formula; space group; case; theory; theoretical electronic band gap [eV]; lab value
beta-InSe; P63/mmc; sheet, 2 layers; r²SCAN+D3(BJ)-ATM; 1.52; bulk InSe (P63/mmc): band gap 1.34 eV (12 K, photoluminescence)